Within GGA-PBE, MgCuZn2O4 (space group P-42m) is found to have a density of 4.795 g/cm³, a mean distance to the nearest neighbour of 1.987 Å, a lattice constant a of 4.635 Å, a lattice constant c of 4.556 Å and a mean distance from the Cu site to its 4 nearest neighbours of 2.014 Å.

InBN$_2$ (space group P$\bar{6}$m2) was studied in rev-vdW-DF2, where its density equals 4.955 g/cm³, its mean distance to the nearest neighbour equals 1.866 Å, its lattice constant a equals 3.079 Å, its lattice constant c equals 18.81 Å and its mean distance from the In site to its 3 nearest neighbours equals 1.955 Å.

MgSnO$_3$ (magnesium metastannate) (space group R$\bar{3}$) (ordered R$\bar{3}$ structure with 62% unlike-atom pairs) was studied in GGA-PBEsol, where its density equals 5.471 g/cm³, its mean distance to the nearest neighbour equals 2.003 Å, its lattice constant a equals 5.318 Å and its lattice constant c equals 28.41 Å.

Ni$_6$SbSe$_2$ (space group I4mm) was studied in DFT-LDA (remark: doubtful), where its density equals 8.808 g/cm³.

Within r²SCAN, InGa$_2$Al$_3$N$_6$ (space group Pm) is found to have a density of 5.039 g/cm³, a mean distance to the nearest neighbour of 1.914 Å, a lattice constant a of 5.537 Å, a lattice constant b of 3.188 Å, a lattice constant c of 7.829 Å and a β of the conventional cell of 90.08 °.

PbAl2SnO6 (space group R32) was studied in GGA-PBEsol, where its density equals 7.433 g/cm³, its mean distance to the nearest neighbour equals 1.976 Å, its lattice constant a equals 5.295 Å, its lattice constant c equals 13.14 Å and its mean distance from the Pb site to its 12 nearest neighbours equals 2.692 Å.

Measurements on unstrained SiC (3C, F-43m) find a density of 3.22 g/cm³ (300 K). 3C-carborundum (space group F$\bar{4}$3m) (uniaxial [110] strain of +2.4%) was studied in r²SCAN, where its density equals 3.170 g/cm³, its mean distance to the nearest neighbour equals 1.887 Å, its shortest distance from Si to its first shell of neighbours equals 1.887 Å, its longest distance from Si to its first shell of neighbours equals 1.907 Å and its mean transverse strain equals -0.340 %.

Within r²SCAN, La$_5$ScO$_9$ (space group Cm) is found to have a density of 6.130 g/cm³, a mean distance to the nearest neighbour of 2.266 Å, a lattice constant a of 13.58 Å, a lattice constant b of 3.970 Å, a lattice constant c of 9.276 Å and a β of the conventional cell of 106.9 °.

NaFeH$_4$ (space group Cmmm) was studied in rev-vdW-DF2, where its density equals 2.457 g/cm³, its mean distance to the nearest neighbour equals 1.701 Å, its lattice constant a equals 6.448 Å, its lattice constant b equals 6.612 Å, its lattice constant c equals 2.627 Å and its mean distance from the Na site to its 4 nearest neighbours equals 2.106 Å.

AlInN2 (space group P3m1) was studied in DFT-LDA, where its density equals 5.582 g/cm³, its mean distance to the nearest neighbour equals 1.940 Å, its lattice constant a equals 3.283 Å, its lattice constant c equals 5.412 Å and its mean distance from the Al site to its 4 nearest neighbours equals 1.942 Å.

In$_4$N$_3$As (space group P3m1) was studied in GGA-PBEsol, where its density equals 6.609 g/cm³, its mean distance to the nearest neighbour equals 2.218 Å, its lattice constant a equals 3.673 Å, its lattice constant c equals 12.39 Å and its mean distance from the N site to its 4 nearest neighbours equals 2.196 Å.

CrMoN2 (space group Pmm2) was studied in GGA-PBEsol, where its density equals 8.189 g/cm³, its mean distance to the nearest neighbour equals 2.075 Å, its lattice constant a equals 2.708 Å, its lattice constant b equals 2.767 Å, its lattice constant c equals 4.762 Å and its mean distance from the Cr site to its 6 nearest neighbours equals 2.064 Å.

HfWNbN$_3$ (space group Imm2) was studied in GGA-PBEsol, where its density equals 12.89 g/cm³, its mean distance to the nearest neighbour equals 2.156 Å, its lattice constant a equals 3.068 Å, its lattice constant b equals 4.369 Å, its lattice constant c equals 9.560 Å and its mean distance from the W site to its 6 nearest neighbours equals 2.213 Å.

When Mn (bcc) is measured, the density is 7.43 g/cm³ (293 K). Within DFT-LDA, Mn (elemental manganese) (space group Fm$\bar{3}$m) is found to have a density of 9.036 g/cm³, a mean distance to the nearest neighbour of 2.426 Å, a lattice constant a of 3.431 Å and a mean distance from the Mn site to its 12 nearest neighbours of 2.426 Å.

Within GGA-PBEsol, Ga$_2$AlInAsBi$_3$ (space group Cm) is found to have a density of 6.637 g/cm³, a mean distance to the nearest neighbour of 2.630 Å, a lattice constant a of 14.76 Å, a lattice constant b of 4.406 Å, a lattice constant c of 7.679 Å and a β of the conventional cell of 99.89 °.

In experiments on Cl2 (orthorhombic, Cmce) at ambient pressure, the density is 2030 kg/m³. Within PBE+D3(BJ), Cl (elemental chlorine) (space group Cmce) (at p = 2 GPa) is found to have a density of 2.386 g/cm³, a mean distance to the nearest neighbour of 2.253 Å and a mean distance from the Cl site to its 3 nearest neighbours of 2.654 Å.

In experiments on AgGaTe2 (I-42d), the density is 6.05 g/cm³ (chalcopyrite, X-ray) and a = 6.288, c = 11.94 Å. Within r²SCAN, chalcopyrite silver gallium ditelluride is found to have a density of 5.862 g/cm³, a mean distance to the nearest neighbour of 2.678 Å, a lattice constant a of 6.356 Å, a lattice constant c of 12.14 Å and a mean distance from the Te site to its 4 nearest neighbours of 2.713 Å.

When PtSn2 (Fm-3m) is measured, a = 6.43 Å (fluorite type (C1), 298 K). fluorite-type PtSn$_2$ was studied in GGA-PBE, where its density equals 10.22 g/cm³, its mean distance to the nearest neighbour equals 2.837 Å, its lattice constant a equals 6.551 Å and its mean distance from the Sn site to its 4 nearest neighbours equals 2.837 Å.

Sr$_2$TiSnO$_6$ (space group P4/mmm) was studied in GGA-PBE, where its density equals 5.562 g/cm³, its mean distance to the nearest neighbour equals 2.155 Å, its lattice constant a equals 5.687 Å, its lattice constant c equals 4.041 Å and its mean distance from the Sr site to its 8 nearest neighbours equals 2.847 Å.

Within GGA-PBEsol, YInAlP$_3$ (space group I4mm) is found to have a density of 4.548 g/cm³, a mean distance to the nearest neighbour of 2.577 Å, a lattice constant a of 3.834 Å, a lattice constant c of 16.07 Å and a mean distance from the P site to its first shell of neighbours of 2.660 Å.

Measurements on CdI2 (P63mc) find a density of 5.67 g/cm³ and a = 4.25 Å (C27 type). Within rVV10, 4H-cadmium diiodide is found to have a density of 5.547 g/cm³, a mean distance to the nearest neighbour of 3.043 Å, a lattice constant a of 4.311 Å, a lattice constant c of 13.62 Å and a shortest distance from Cd to another atom of 3.042 Å.

Within GGA-PBEsol, WRu (space group P4/mmm) is found to have a density of 16.27 g/cm³, a mean distance to the nearest neighbour of 2.730 Å, a lattice constant a of 2.761 Å, a lattice constant c of 3.816 Å and a mean distance from the W site to its 14 nearest neighbours of 2.894 Å.

SnCuO2 (space group Pm) (at 1.5 GPa) was studied in rev-vdW-DF2, where its density equals 6.535 g/cm³, its mean distance to the nearest neighbour equals 2.034 Å and its mean distance from the Cu site to its 3 nearest neighbours equals 2.045 Å.

Within GGA-PBE, PdNi$_2$ (space group I4/mmm) (ferromagnetic (110) sheets with alternating magnetization) is found to have a density of 9.969 g/cm³ and a mean distance to the nearest neighbour of 2.504 Å.

ZrHfSiGe (space group Pmmm) was studied in GGA-PBEsol, where its density equals 8.592 g/cm³, its mean distance to the nearest neighbour equals 2.726 Å, its lattice constant a equals 3.804 Å, its lattice constant b equals 3.905 Å, its lattice constant c equals 4.819 Å and its mean distance from the Hf site to its 12 nearest neighbours equals 2.966 Å.

SrGa$_2$HfO$_6$ (space group R32) was studied in GGA-PBEsol, where its density equals 7.558 g/cm³, its mean distance to the nearest neighbour equals 2.004 Å, its lattice constant a equals 5.417 Å, its lattice constant c equals 13.01 Å and its mean distance from the Ga site to its 6 nearest neighbours equals 1.979 Å.

Within GGA-PBE, AuGaGeTe4 (space group Ama2) is found to have a density of 6.203 g/cm³, a mean distance to the nearest neighbour of 2.686 Å, a lattice constant a of 8.647 Å, a lattice constant b of 8.650 Å and a lattice constant c of 12.16 Å.

Within GGA-PBEsol, Hf$_3$Ta$_3$Al$_6$C$_{10}$ (space group P$\bar{3}$m1) is found to have a density of 8.992 g/cm³, a mean distance to the nearest neighbour of 2.100 Å, a lattice constant a of 3.282 Å, a lattice constant c of 26.92 Å and a mean distance from the Ta site to its first shell of neighbours of 2.246 Å.

Within PBE+D3(BJ), ZrSSe (space group P3m1) is found to have a density of 4.880 g/cm³, a mean distance to the nearest neighbour of 2.595 Å, a lattice constant a of 3.680 Å, a lattice constant c of 5.869 Å and a mean distance from the Zr site to its 6 nearest neighbours of 2.618 Å.

Cu3Au-type Pt$_3$Sn (biaxially strained by -1.5% in the (110) plane) was studied in GGA-PBEsol, where its density equals 18.38 g/cm³, its mean distance to the nearest neighbour equals 2.790 Å, its shortest distance from Sn to its first shell of neighbours equals 2.790 Å, its longest distance from Sn to its first shell of neighbours equals 2.887 Å and its strain normal to the (110) plane equals 1.919 %.

Within GGA-PBEsol, Ge3SiO8 (space group P2/m) is found to have a density of 5.734 g/cm³, a mean distance to the nearest neighbour of 1.840 Å, a lattice constant a of 4.364 Å, a lattice constant b of 2.836 Å, a lattice constant c of 8.750 Å and a β of the conventional cell of 90.36 °.

In experiments on LaNi2As2 (I4/mmm), c = 9.93 Å (tetragonal ThCr2Si2-type, diffraction). Within GGA-PBEsol, LaNi$_2$As$_2$ (space group I4/mmm) is found to have a density of 8.043 g/cm³, a mean distance to the nearest neighbour of 2.522 Å, a lattice constant a of 4.101 Å, a lattice constant c of 9.971 Å and a mean distance from the As site to its 5 nearest neighbours of 2.418 Å.